Formula & Space group & Case & experiment & Method & Remark & Result \\
\hline
VZrTaO$_6$ & P4$_2$nm, #102 & on the lattice of VRuTaO6 & - & r2SCAN & - & mean nearest-neighbour distance 1.955 Å; average Zr-site bond length (6 nearest neighbors) 2.046 Å \\
CsRbLi2Hg2S4 & Cmm2 & - & - & GW (G₀W₀@PBEsol) & - & calculated electronic band gap 3.79 eV \\
CsRbLi$_2$Zn$_2$O$_4$ & C222, #21 & -2% uniaxial strain along [001] & - & r²SCAN+D3(BJ)-ATM & - & calculated electronic band gap 3.10 eV \\
ScAuIn & F$\bar{4}$3m, #216 & - & - & PET-OMAD-S (machine-learned potential) & - & VRH shear modulus G 25.88 GPa; Hill Young's modulus E$_H$ 70.77 GPa; stiffness matrix element C11 130.5 GPa; stiffness matrix element C12 67.76 GPa; stiffness matrix element C44 22.76 GPa; Hill-averaged Poisson ratio 0.367 \\
zinc aluminum selenide (ZnAl$_2$Se$_4$) & I$\bar{4}$2m, #121 & -2% biaxial strain in the (110) plane & unstrained ZnAl2Se4 (I-4): volume 23.58 Å³/atom (diffraction) & PBEsol+U & - & mean atomic volume 22.6 Å3/atom \\
ordered ZnSe$_{0.75}$Te$_{0.25}$ & I$\bar{4}$2m, #121 & - & - & r²SCAN+D4 & - & mean atomic volume 23.8 Å3/atom \\
zirconium germanate (ZrGeO$_4$) & Cmmm, #65 & +1.5% biaxial strain in the (001) plane, other dimensions held & - & r2SCAN & - & calculated direct gap E$_g$,dir 1.839 eV \\
Mg$_6$Ga$_2$N & Fm$\bar{3}$m, #225 & - & - & LDA & - & mean atomic volume 16.9 Å3/atom \\
InGa$_2$Al$_2$Sb$_5$ & I$\bar{4}$m2, #119 & - & - & r2SCAN & - & mean atomic volume 30.3 Å3/atom \\
AuGeAs2 & C2/m & - & - & r²SCAN+SOC & - & mean atomic volume 20.1 Å3/atom \\
ilmenite-type CoVO$_3$ & R$\bar{3}$, #148 & - & - & LDA & - & calculated electronic band gap 0.00 eV \\
Ba$_3$MgO & Pm$\bar{3}$m, #221 & - & - & optB88-vdW & - & incompressibility 30 GPa \\
SrZn3Al & I4mm & - & - & r²SCAN+rVV10 & - & mean atomic volume 20.2 Å3/atom \\
GaAl$_2$P$_3$ & P3m1, #156 & at 2 GPa & - & r2SCAN & without LO-TO splitting & ω$_{max}$(Γ) 464 cm-1 \\
RbYSeTe & R3m & - & - & PBEsol & - & heat of formation -1.56 eV per atom \\
MnGaF$_6$ & R$\bar{3}$, #148 & - & - & CHGNet 0.3.0 (machine-learned potential) & - & lowest zone-centre optic mode frequency (negative when imaginary) -363.9 cm-1 \\
Y$_2$ZnGa$_3$Al$_4$ & P$\bar{4}$m2, #115 & - & - & PET-OMAD-S (machine-learned potential) & without LO-TO splitting & ω$_{max}$(Γ) 367 cm-1 \\
Ti$_3$Ru & P4/mmm, #123 & - & - & LDA & - & N(E) within ~0.2 eV of E$_F$ 1.230 states/eV per atom; Fermi velocity averaged over the Fermi surface 2.985 10⁵ m/s \\
AgLa$_2$C$_3$O$_9$F & P$\bar{6}$m2, #187 & - & - & HISS & - & calculated electronic band gap 5.93 eV \\
Fe$_3$Ga & Immm, #71 & -1% uniaxial strain along [010] & unstrained Fe3Ga (Fm-3m): ordered moment 1.5 μB (for Fe, 298 K, site A) & PBEsol & - & N(E) within ~0.2 eV of E$_F$ 0.793 states/eV per atom; Fermi velocity averaged over the Fermi surface 2.854 10⁵ m/s; spin polarisation near the Fermi level -21.44 %; largest atomic spin magnetic moment 2.249 Bohr magnetons; elastic strain energy 0.416 meV atom⁻¹; tension-positive uniaxial stress -1.170 GPa \\
HfTa$_3$Pd$_2$Sb$_6$ & Fmm2, #42 & - & - & r2SCAN & - & D$_{calc}$ 11.09 g/cm³; mean nearest-neighbour distance 2.838 Å; lattice parameter along the a axis 7.653 Å; unit-cell edge length b 7.779 Å; lattice constant c 16.75 Å; average nearest-neighbor distance around Ta (CN = 9) 2.913 Å \\
FeMn$_4$ & I4/m, #87 & on the lattice of FeNi4 & - & HSE06 & - & magnetic moment 3.46 μB/atom \\
chalcopyrite copper aluminum disulfide & - & +1.5% biaxial strain in the (110) plane & - & HSE06 & - & lowest zone-centre optic mode frequency (negative when imaginary) 77.46 cm-1 \\
Ba2Nb2O7 & C2/m & - & - & mBEEF & - & calculated direct gap E$_g$,dir 5.016 eV \\
RuSn & Pm$\bar{3}$m, #221 & on the lattice of RuAl & - & PBEsol+DMFT & - & maximum long-time d-shell magnetic moment in the paramagnetic phase 0.053 Bohr magnetons; highest instantaneous on-site magnetic moment of the d electrons 1.338 Bohr magnetons; m*/m$_{band}$ 1.118 \\
zinc-blende beryllium sulfide & F$\bar{4}$3m, #216 & - & - & MACE-MPA-0+D3(BJ) (machine-learned potential) & - & energy relative to wurtzite -17.96 meV atom⁻¹ \\
InGa$_2$Bi$_3$ & I$\bar{4}$m2, #119 & - & - & BLYP & - & N(E) within ~0.2 eV of E$_F$ 0.178 states/eV per atom \\
YScCu2Ga2 & P-3m1 & - & - & vdW-DF-cx & - & mean atomic volume 17.6 Å3/atom \\
ZrTaGa & P4/nmm, #129 & - & - & PBEsol & - & heat of formation -0.42 eV per atom \\
HfRhPdSn & F$\bar{4}$3m, #216 & on the lattice of HfRhNiSn & - & r²SCAN-L & - & N(E) within ~0.2 eV of E$_F$ 0.550 states/eV per atom; Fermi velocity averaged over the Fermi surface 4.070 10⁵ m/s \\
CaFeOS & Cmc2$_1$, #36 & - & - & r²SCAN+rVV10 & - & largest atomic spin magnetic moment 3.080 Bohr magnetons \\
CuAl3P2Se2 & P-4m2 & +1% biaxial strain in the (001) plane & - & M06-SX & - & calculated electronic band gap 2.11 eV \\